Computed values

DFT-PBEsol run on Fe₃SnGe₂ (P6̄m2, no. 187), spins ferromagnetic finished: V/N = 15.1 Å³ per atom
DFT-PBEsol run on Co₇Fe (P6̄m2, no. 187), -0.8% biaxial strain in the (0001) plane finished: V/N = 10.3 Å³ per atom
vdW-DF-cx run on IrLi₂O₃ (C2/m, no. 12), +3% uniaxial strain along [001] finished: maximum spin magnetic moment on a single atom = 0.550 Bohr magnetons, E_strain = 1.682 meV atom⁻¹, tension-positive uniaxial stress = 1.398 GPa; vs expt.: IrLi2O3 (Fddd): ordered moment = 0.47 μB (for Ir, for a moment that rotates on an ellipse, at 5.6 K, by neutron diffraction, on a powder)
PET-OMat-S+D3(BJ) (machine-learned potential) run on Sn₅Ge₆Si₃ (R3m, no. 160) finished: V/N = 26.5 Å³ per atom
DFT-PBEsol run on AlInSb₂ (P4̄m2, no. 115), +2.4% uniaxial strain along [001] finished: lowest zone-centre optic mode frequency (negative when imaginary) = 48.30 cm⁻¹
revPBE+D3(BJ) run on Cd₅Se₄Te (I4̄m2, no. 119) finished: formation enthalpy = -0.46 eV per atom
DFT-PBEsol run on NbAg₃S₄ (P4̄3m, no. 215) (remark: without LO-TO splitting) finished: maximum zone-center phonon frequency (no LO-TO splitting) = 388 cm⁻¹
optB88-vdW run on Al₃Cu (C2/m, no. 12) finished: V/N = 15.2 Å³ per atom
HSE06@PBE run on Ge₃Sn₃N₈ (P6̄, no. 174) finished: calculated smallest direct gap = 1.728 eV
rev-vdW-DF2 run on Mn₄SeTe₃ (Pmm2, no. 25), +3.6% shear strain between [100] and [001] finished: maximum spin magnetic moment on a single atom = 3.565 Bohr magnetons, E_strain = 1.255 meV atom⁻¹, τ_shear = 0.450 GPa
HSE06+SOC run on InScN₂ (R3̄m, no. 166) finished: calculated VBM–CBM gap = 3.11 eV
rSCAN run on InNi₂Ag₃ (P6̄m2, no. 187) finished: near-Fermi-level density of states (DOS, window half-width ≈ 0.2 eV) = 0.582 states/eV per atom
DFT (LDA) run on Zr₆CN₃ (R3, no. 146) finished: V/N = 14.0 Å³ per atom
vdW-DF-cx run on GeSiC2 (P-6m2), +1% uniaxial strain along [0001], other dimensions held finished: directional harmonic mean hole mass ⟨1/mh*⟩⁻¹ = 0.473 m₀
WC run on MoWSe₄, sheet finished: electron affinity (EA) = 3.72 eV
DFT-PBEsol run on ZnCdS₂ (Pm, no. 6), -0.75% biaxial strain in the (001) plane finished: d_max from Cd to its first coordination shell = 2.531 Å, relative change in the (001) interplanar spacing = 0.592 %
PW91 run on IrWO₄ (Cmmm, no. 65), -0.8% uniaxial strain along [010] finished: V/N = 11.2 Å³ per atom
DFT-PBEsol run on MoWN₂ (P3m1, no. 156), P3m1 order with 6% unlike pairs finished: formation enthalpy = -0.52 eV per atom
DFT-PBE run on SnPb₂Se₃ (P3̄m1, no. 164) finished: G_Hill = 28.00 GPa, Hill Young's modulus EH = 70.11 GPa, elastic stiffness coefficient c11 = 82.34 GPa, elastic stiffness coefficient c12 = 23.38 GPa, elastic stiffness coefficient c13 = 35.28 GPa, elastic stiffness coefficient c33 = 70.96 GPa
optB86b-vdW run on PdSe (P6₃/mmc, no. 194) (remark: doubtful: it includes the strain energy of another functional's geometry) finished: total energy with respect to the P42/m structure = 23.58 meV atom⁻¹
MACE-MPA-0 (machine-learned potential) run on Hf₂N₂O (Cc, no. 9) finished: V/N = 12.6 Å³ per atom
PET-OMat-S (machine-learned potential) run on NiCoCu₂ (I4̄m2, no. 119) finished: G_Hill = 66.18 GPa, Hill Young's modulus EH = 176.0 GPa, elastic stiffness coefficient c11 = 218.5 GPa, elastic stiffness coefficient c12 = 151.8 GPa, elastic stiffness coefficient c13 = 146.6 GPa, elastic stiffness coefficient c33 = 225.6 GPa
DFT-PBEsol run on Ga₂InP₃ (Imm2, no. 44), +2% biaxial strain in the (001) plane, other dimensions held finished: mean NN distance = 2.412 Å, shortest Ga nearest-neighbour distance = 2.386 Å, d_max from Ga to its first coordination shell = 2.409 Å
PET-OMAD-S (machine-learned potential) run on InPdY₂Ge₄ (P4/mmm, no. 123) finished: formation enthalpy = -0.57 eV per atom